Compound & Symmetry & Functional & Result & experiment \\
\hline
LiAlO2 & P41212 & HSE06+D3 & cell parameter a 5.101 angstrom; lattice constant c 6.181 angstrom & a = 5.159, c = 6.27 Å (345 K, diffraction) \\
monoclinic tantalum pentachloride & C2/m, no. 12 & DFT-r2SCAN & volume per atom 28.9 Å^3/atom & volume 26.38 Å³/atom (193 K, diffraction) \\
cubic lead fluoride & Fm$\bar{3}$m, no. 225 & revTPSS & cell parameter a 5.938 angstrom & a = 6.002 Å (diffraction) \\
B1 zirconium nitride & - & RPBE & C33 499 GPa; C44 114 GPa; C66 114 GPa & C44 138 GPa (rock salt) \\
avicennite (thallium(III) oxide) & - & DFT-HSE06 & volume per atom 14.7 Å^3/atom & volume 14.65 Å³/atom (diffraction) \\
orthorhombic lithium perchlorate & Pnma, no. 62 & vdW-DF3-opt2 & cell parameter a 8.667 angstrom; b lattice parameter 6.741 angstrom; lattice constant c 4.815 angstrom & a = 8.657, b = 6.913, c = 4.832 Å (diffraction, on the paper's own axes) \\
orthorhombic CaPtO$_{3}$ & Cmcm, no. 63 & DFT (LDA) & E$_{form}$ -1.96 eV per atom & - \\
pyrite-type PtSb2 & Pa-3 & PBE0 & G (polycrystalline average) 81.3 GPa; isotropic Young's modulus 201 GPa; Poisson coefficient ν in the isotropic approximation 0.237; C11 271 GPa; C12 55.3 GPa; C13 55.3 GPa & C11 260 GPa (pyrite, single crystal, 298 K, ultrasonic pulse-echo), C12 68 GPa (pyrite, single crystal, 298 K, ultrasonic pulse-echo) \\
cubic PdGa & P2$_{1}$3, no. 198 & B3LYP & E$_{form}$ -0.67 eV per atom & formation enthalpy -143.2 kJ/mol, or -0.7421 eV/atom (powder, direct synthesis calorimetry) \\
rhombohedral scandium chloride & R$\bar{3}$, no. 148 & LAK & volume per atom 26.2 Å^3/atom & volume 26.11 Å³/atom (293 K, diffraction) \\
orthorhombic calcium gallate & Pna2$_{1}$, no. 33 & B3LYP & calculated min. direct gap 5.04 eV & - \\
monoclinic NaBa$_{2}$Cu$_{3}$S$_{5}$ & C2/m, no. 12 & LAK & cell parameter a 16.741 angstrom; b lattice parameter 5.583 angstrom; lattice constant c 10.544 angstrom; interaxial angle β 98.49 ° & - \\
tetragonal lanthanum oxytelluride & I4/mmm, no. 139 & DFT-HSE06 & E$_{form}$ -3.18 eV per atom & - \\
cubic thorium monosulfide & Fm$\bar{3}$m, no. 225 & PET-OMat (a learned potential that was trained on PBE), at its own relaxed structure and not DFT's & E$_{form}$ -1.84 eV per atom & formation enthalpy -94.5 kcal/mol (single crystal, 298 K) \\
stannite copper cadmium tin selenide & - & DFT-r2SCAN & volume per atom 24.6 Å^3/atom & volume 24.26 Å³/atom (diffraction) \\
huebnerite manganese tungstate & - & RPBE & C33 230 GPa; C44 42.0 GPa; C66 8.9 GPa & - \\